First-principles data

Li2NbVSe4 (P-6m2) by r2SCAN0 => theoretical smallest direct gap 1.446 eV
ZnSiCl6 (R-3) by DD-r2SCANH => theoretical smallest direct gap 4.652 eV
UCu₂P₂O₁₀ (C2/m), +3% biaxial strain in the (010) plane by HSE06 => theoretical smallest direct gap 3.793 eV, largest spin moment on one atom 0.788 μB
Zr₂S₃Se (Pm) by rev-vdW-DF2 => theoretical smallest direct gap 0.784 eV
SrGa₂AsPO₇ (R3), on the lattice of CaGa2AsPO7 by sX-LDA => theoretical smallest direct gap 4.652 eV
Ga₄Se₃S (P6₃mc), at 6 GPa by SOGGA11-X => theoretical smallest direct gap 3.845 eV
C₁₀H₁₀O₄Te₂ (P-1), at 1 GPa by DD-r2SCANH => theoretical smallest direct gap 4.689 eV
tellurium dioxide (TeO₂) (C2/c), +4.5% shear strain between [100] and [010] by HSE06+D3 (remark: doubtful: the k-points may have missed a band edge, or a crossing of bands) => theoretical smallest direct gap 4.784 eV; vs measured: unstrained TeO2 (alpha-TeO2 (paratellurite), P41212): smallest direct gap = 3.79 eV (powder, diffuse reflectance spectroscopy)
AuBGeS₄ (I-4) by HSE06 => theoretical smallest direct gap 2.622 eV, hole mass (harmonic mean over directions) 1.224 m_e
Cs₂TeAt₆ (I4/mmm) by DD-RSH-CAM => theoretical smallest direct gap 2.098 eV
La₂NiCdO₆ (R-3) by rSCAN => theoretical smallest direct gap 1.622 eV
LiCdBN2 (I-4m2) by AM05+U => theoretical smallest direct gap 2.738 eV
In2CN2O2 (P63/mmc) by MS2 => theoretical smallest direct gap 2.280 eV
HfTi₃O₈ (P422) by DD-PBE0+SOC => theoretical smallest direct gap 3.670 eV, median energy of the optical transitions 7.587 eV
AsTlF₆ (R-3) by HSE06 => theoretical smallest direct gap 2.721 eV
LiLuS₂ (R-3m), -1.5% biaxial strain in the (0001) plane by DD-r2SCANH => theoretical smallest direct gap 4.726 eV
Na₃TeF (Pm-3m), +1% biaxial strain in the (001) plane by revTPSS => theoretical smallest direct gap 2.655 eV
SnGe₂SiSe₈ (P-4), -0.5% biaxial strain in the (100) plane by HSE06 => theoretical smallest direct gap 2.719 eV, energy relative to the unstrained cell 0.267 meV/atom, mean in-plane stress, positive in tension -0.238 GPa
Rb₂PdH₆ (Fm-3m) by vdW-DF-C09 => theoretical smallest direct gap 3.789 eV
B₂PAs (R3m), +2.4% biaxial strain in the (10-10) plane, other dimensions held by GW (G0W0 from PBEsol) => theoretical smallest direct gap 3.380 eV
lithium cyanide (LiCN) (Cc), at 0.5 GPa by HSE06 => theoretical smallest direct gap 6.786 eV, shear modulus (Hill average) 7.76 GPa, Young's modulus (Hill average) 21.35 GPa, Poisson's ratio (Hill average) 0.375, longitudinal speed of sound in a polycrystal 5.474 km/s, transverse speed of sound in a polycrystal 2.450 km/s
carbon dioxide (CO₂) (P4₂/mnm), at 1 GPa by sX-LDA => theoretical smallest direct gap 8.473 eV, hole mass (harmonic mean over directions) 2.793 m_e
CH₃SiNO (Pnma), -2% biaxial strain in the (001) plane by RS-DDH => theoretical smallest direct gap 9.274 eV
Cs3InF6 (I4/mmm) by HSE06 => theoretical smallest direct gap 7.305 eV, median energy of the optical transitions 15.27 eV